DFT results

formula, symmetry, case, method, cell volume per atom [Å³ per atom], experiment
Zn₅S₂Se₂Te, R3m, under biaxial strain of -1.5% in the (101̄0) plane, MACE-MPA-0 (machine-learned potential), 23, -
wurtzite zinc telluride, P6₃mc, -, Stillinger-Weber (force field), 28, volume = 27.59 Å³/atom (diffraction)
TiV2Mn, Immm, -, HSE06, 13, -
AgPt₃Cu₂Al₂, Fmmm, -, r²SCAN, 14, -
NbRhCo4, F-43m, -, HSE06, 13, -
Li2ZnSiS2Se2, C2, -, vdW-DF3-opt2, 21, -
elpasolite cesium silver antimony chloride, -, -, PET-OMat-S (machine-learned potential), 32, "volume = 30.32 Å³/atom (213 K, diffraction)"
Fe₈Ga₂AlZn, P1̄, -, r²SCAN+rVV10, 12, -
Sc₆As₂PS₃, C2/m, -, r²SCAN+SOC, 19, -
Cs3Li3P2, R-3m, -, SCAN+rVV10, 31, -
LaIr2B2, Fddd, -, r²SCAN+rVV10, 15, -
RbLi₂BiBr₃Cl₃, P1, -, r²SCAN, 32, -